## rock salt CdO, -2.25% biaxial strain parallel to (110)
DFT-r2SCAN results
V/N: 12.8 Å³ per atom
experimental value: unstrained CdO (Fm-3m): volume = 12.94 Å³/atom (diffraction)